Q: What does PBE+SOC give for a two-dimensional structure of WMoSe4?
A: The computed band gap is 1.36 eV.

Task: estimate the PBE result for CoTi2 [Fm-3m, no. 225].
Answer: near-Fermi-level density of states (DOS, window half-width ≈ 0.2 eV) 1.008 states/eV per atom

Task: estimate the PBEsol result for HgF2 [Fm-3m] (at 2.5 GPa) (remark: doubtful).
Answer: low-frequency dielectric constant 10.1

Q: What does PET-OMAD-S+D3(BJ) (machine-learned potential) give for InTe [P63/mmc] (+1.5% uniaxial strain along [11-20]) (remark: without LO-TO splitting)?
A: The highest-frequency Γ mode without LO–TO splitting is 207 cm^-1.

Q: What does PBE give for wurtzite InN [P63mc] (+3% uniaxial strain along [0001], other dimensions held)?
A: The lowest zone-center optical phonon frequency (negative if imaginary) is 84.33 cm^-1.

Q: What does LDA give for YSc2N3 [C2/m, no. 12] (under uniaxial strain of -0.75% in the [010] direction)?
A: The near-Fermi-level density of states (DOS, window half-width ≈ 0.4 eV) is 0.046 states/eV per atom, the elastic strain energy is 0.814 meV atom⁻¹ and the applied uniaxial stress (σ > 0 for tension) is -2.761 GPa.

Q: What does MACE-MPA-0 (machine-learned potential) give for SrRuO3 [Imma]?
A: The cell volume per atom is 12.6 A^3/atom.
When SrRuO3 (Pnma) is measured, the volume is 12.08 Å³/atom (diffraction).

Q: What does PBEsol give for TiVO4 [Cmmm]?
A: The cell volume per atom is 10.0 A^3/atom.

Task: estimate the PBE0@PBE result for ZnCdSeTe [P3m1, no. 156] (under biaxial strain of -1% in the (11-20) plane).
Answer: computed band gap 1.63 eV

Task: estimate the PBEsol result for HfZrMo2N4 [Pmm2, no. 25] (Pmm2 ordering, 46% unlike pairs).
Answer: near-Fermi-level density of states (DOS, window half-width ≈ 0.4 eV) 0.534 states/eV per atom

Task: estimate the PBE result for TiSi5C6 [P3m1, no. 156].
Answer: lowest zone-center optical phonon frequency (negative if imaginary) 89.90 cm^-1

Task: estimate the rev-vdW-DF2 result for TaWSe2Te2 [P-6m2, no. 187].
Answer: near-Fermi-level density of states (DOS, window half-width ≈ 0.2 eV) 0.556 states/eV per atom

Task: estimate the PBEsol result for Al4SbPAs2 [Pm, no. 6] ((001) biaxial strain, ε_∥ = -3%, ε_⊥ = 0).
Answer: average nearest-neighbor distance ⟨d_NN⟩ 2.404 angstrom, minimum first-shell coordination distance d_min of Sb 2.539 angstrom and longest center-to-vertex distance in the Sb coordination polyhedron 2.578 angstrom

Q: What does GFN1-xTB (tight binding) give for InGaPAs [R3m, no. 160] (remark: without LO-TO splitting)?
A: The highest-frequency Γ mode without LO–TO splitting is 318 cm^-1.

Q: What does r2SCAN give for MoPAs [Cmc21, no. 36] (under uniaxial strain of +1.2% in the [100] direction)?
A: The longest center-to-vertex distance in the P coordination polyhedron is 2.498 angstrom and the ⟨ε_⊥⟩ is -0.287 %.

Q: What does r2SCAN give for CuIn2 [Fm-3m, no. 225] (remark: without LO-TO splitting)?
A: The highest-frequency Γ mode without LO–TO splitting is 154 cm^-1.